Simulation summary

tetragonal Sr2Ir3CuGa4 in No. 115 | r²SCAN | DOS within ~0.4 eV of E_F 0.433 states/eV per atom
cubic CaMn7O12 in No. 204 | GGA-PBEsol (remark: not the ground state) | DOS within ~0.4 eV of E_F 0.365 states/eV per atom | spin polarization near E_F -3.51 % | largest local spin magnetic moment μ_spin 3.409 μ_B
cubic Ti3Pt in No. 223, Au at the Ti position (Au_Ti), 1 in 24 | r²SCAN | DOS within ~0.4 eV of E_F 1.030 states/eV per atom
tetragonal Pt3Ni2Al3 in No. 99 | SOGGA11 | DOS within ~0.4 eV of E_F 0.525 states/eV per atom
tetragonal Mg3Pt12Ag in No. 123, neutral Pt vacancy (V_Pt) (site 3 of 5), 32-atom cell | GGA-PBEsol | DOS within ~0.4 eV of E_F 0.772 states/eV per atom
tetragonal HfNiAl5 in No. 123, Ti at the Hf position (Ti_Hf), 1 in 4 | optB88-vdW | DOS within ~0.4 eV of E_F 0.393 states/eV per atom
cubic MgRh3B in No. 221, neutral B interstitial (B_i), 35-atom cell | GGA-PBEsol | DOS within ~0.4 eV of E_F 0.685 states/eV per atom
hexagonal Ti3Sn, Pt at the Sn position (Pt_Sn), 5.56% Pt | r²SCAN (remark: doubtful: the average over energy may be far from the value at the Fermi level itself, and can even change the other way) | DOS within ~0.4 eV of E_F 1.095 states/eV per atom
orthorhombic Sr2AlPbBi4 in No. 51 | DFT-LDA | DOS within ~0.4 eV of E_F 0.500 states/eV per atom
triclinic Sc5GeTe5 in No. 2, I at the Te position (I_Te) (site 3 of 3), 1 in 15 | r²SCAN+SOC | DOS within ~0.4 eV of E_F 0.358 states/eV per atom
orthorhombic Y5Co2Cu in No. 69, neutral B interstitial (B_i), 32-atom cell | r²SCAN | DOS within ~0.4 eV of E_F 0.937 states/eV per atom
cubic TaMo15 in No. 221 | HSE03 | DOS within ~0.4 eV of E_F 0.466 states/eV per atom
orthorhombic Rh5Cu2 in No. 71 | BLYP | DOS within ~0.4 eV of E_F 1.294 states/eV per atom
trigonal W2MoAl3N6 in No. 156, neutral N vacancy (V_N) (site 4 of 6), 48-atom cell | GGA-PBEsol | DOS within ~0.4 eV of E_F 0.344 states/eV per atom | largest local spin magnetic moment μ_spin 0.000 μ_B
cubic MgYCu4 in No. 216 | HSE | DOS within ~0.4 eV of E_F 0.320 states/eV per atom
TaMo2CN2 in P-6m2, neutral N vacancy, 24-atom cell | rev-vdW-DF2 | DOS within ~0.4 eV of E_F 0.361 states/eV per atom
Nb2Ru3 in I4/mmm | r²SCAN | DOS within ~0.4 eV of E_F 0.661 states/eV per atom
CaPt3Cu2 in P6/mmm | r²SCAN+D3(BJ) | DOS within ~0.4 eV of E_F 0.538 states/eV per atom
hexagonal Y5NiPb3 in No. 193 | GGA-PBEsol | DOS within ~0.4 eV of E_F 0.756 states/eV per atom
rhombohedral Ti3Ta2Al2C3 in No. 160, Zn at the Al position (Zn_Al) (next to 6 Al, 3 Ta and 3 Ti), 1 in 8 | r²SCAN+SOC | DOS within ~0.4 eV of E_F 0.331 states/eV per atom
orthorhombic Sc4AuGa3 in No. 25, neutral Sc vacancy (V_Sc) (next to 1 Au and 6 Ga), 32-atom cell | HSE | DOS within ~0.4 eV of E_F 0.550 states/eV per atom
cubic Y3GaN in No. 221, neutral Y vacancy (V_Y), 40-atom cell | HISS | DOS within ~0.4 eV of E_F 0.292 states/eV per atom
pyrite IrO2 | r²SCAN+D3(BJ)-ATM | DOS within ~0.4 eV of E_F 0.611 states/eV per atom
tetragonal Ca2HfPt4Ga3 in No. 115, neutral C interstitial (C_i), 30-atom cell | r²SCAN | DOS within ~0.4 eV of E_F 0.379 states/eV per atom
InGaAlSb3 in Amm2, Si substituting for Al, 1 in 4 | r²SCAN | DOS within ~0.4 eV of E_F 0.344 states/eV per atom
A15 V3Ir, Pt at the Ir position (Pt_Ir), 12.5% Pt | WC | DOS within ~0.4 eV of E_F 0.883 states/eV per atom
rhombohedral Ni6ZnGa8 in No. 148 | PBEsol+SOC | DOS within ~0.4 eV of E_F 0.317 states/eV per atom
tetragonal MgV2O4 in No. 141 | rVV10 (remark: not the ground state) | DOS within ~0.4 eV of E_F 0.627 states/eV per atom | spin polarization near E_F 75.88 % | largest local spin magnetic moment μ_spin 1.716 μ_B; vs observed: ordered moment = 0.7 μB (for V, neutron diffraction)
Sc2PtPd in Fm-3m | GGA-PBEsol | DOS within ~0.4 eV of E_F 0.673 states/eV per atom
Ti2AlC in R-3m, neutral Ti-on-Al antisite, 28-atom cell | r²SCAN | DOS within ~0.4 eV of E_F 0.564 states/eV per atom
monoclinic ordered Hf0.5Zr0.5NbSe3Te in No. 6 | HSE | DOS within ~0.4 eV of E_F 0.404 states/eV per atom
orthorhombic TaNbGe in No. 62, In at the Ge position (In_Ge), 1 in 8 | HSE | DOS within ~0.4 eV of E_F 0.290 states/eV per atom